Simulation summary

[DFT-PBE] In2NAs (R3m), -3% biaxial strain in the (0001) plane, other dimensions held: mean distance to the nearest neighbour = 2.287 Å, shortest distance from N to its first shell of neighbours = 2.166 Å, longest distance from N to its first shell of neighbours = 2.273 Å
[DFT-PBEsol] Ge3Si (R3m): lowest optical phonon at the zone centre (negative if imaginary) = 64.60 cm⁻¹
[DFT-PBEsol] Ba3ZrTi2O9 (P4/mmm, no. 123), +0.5% isotropic strain within the (001) plane: strain normal to the (001) plane = -0.300 %
[HSE06@PBE] zinc metastannate (R32, no. 155), at 7.5 gigapascals: computed band gap = 3.23 eV [expt.: ZnSnO3 (R-3) at ambient pressure: band gap 3.7 eV (powder, optical absorption)]
[LAK] TaNbAs2 (Imm2, no. 44), +2.4% isotropic strain within the (100) plane: volume = 18.6 Å³ per atom
[PBE+D3(BJ)] Al4SeS3 (P3m1, no. 156), lattice fixed to that of Ga4SeS3: static dielectric constant = 8.2
[DFT-PBEsol] Ga2GeSiO7 (Cm, no. 8): volume = 11.0 Å³ per atom
[DFT (r2SCAN)] Sc2AlN3 (P-3m1, no. 164), P3m1-ordered, unlike-pair fraction 33%: volume = 10.3 Å³ per atom
[PET-OMAD-S (machine-learned potential)] gallium telluride, sheet: mean in-plane Young's modulus of the sheet = 54.51 N/m
[DFT (LDA)] Li2AgPd (Fm-3m): lowest optical phonon at the zone centre (negative if imaginary) = 128.0 cm⁻¹
[MS2] LiNiAl2 (Fm-3m, no. 225): computed band gap = 0.00 eV
[DFT (LDA)] Pt2CuTi (P4/mmm), at 16 GPa: density of states within about 0.2 eV of the Fermi level = 0.967 states/eV per atom, mean Fermi velocity = 2.500 10⁵ m/s
[DFT (LDA)] Cr2PBi (P-6m2): net magnetic moment = 1.51 μB per atom
[DFT (r2SCAN)] Ni5Cd4Ga (P4/m), on the lattice of Ni5Zn4Ga: density of states within about 0.2 eV of the Fermi level = 0.459 states/eV per atom
[DFT-PBEsol] Ag3Al (Fm-3m, no. 225): density = 8.934 g/cm³, mean distance to the nearest neighbour = 2.766 Å, lattice constant a = 6.388 Å, mean distance from the Ag site to its 8 nearest neighbours = 2.766 Å [expt.: Ag3Al (Mn type (cP20), P4332): density 8.7 g/cm³]
[rSCAN] Ni3Sn2Bi2 (Cm, no. 8) (remark: doubtful: it includes the strain energy of another functional's geometry): formation energy = -0.03 eV per atom
[AM05] Pb2HgSe3 (P-3m1, no. 164): volume = 26.7 Å³ per atom
[DFT (r2SCAN)] Pb2TaSnO6 (P4/mmm): volume = 13.8 Å³ per atom
[PET-OMat-S (machine-learned potential)] PdNiSi2 (Pmn21, no. 31): shear modulus (Hill average) = 55.54 GPa, Young's modulus (Hill average) = 148.3 GPa
[DFT-PBEsol] PbSn2C3 (P3m1, no. 156), -3% [0001] uniaxial strain: volume = 16.3 Å³ per atom
[WC] CuPt-ordered Ga2PAs: lowest optical phonon at the zone centre (negative if imaginary) = 65.52 cm⁻¹
[PET-OMat-S (machine-learned potential)] Ga5AlAs6 (Cm): lowest optical phonon at the zone centre (negative if imaginary) = 55.85 cm⁻¹
[DFT-PBE] VNbO4 (Pmma, no. 51), +1.5% [010] uniaxial strain: volume = 18.0 Å³ per atom
[DFT (LDA)] AlBN2 (P-6m2): volume = 10.3 Å³ per atom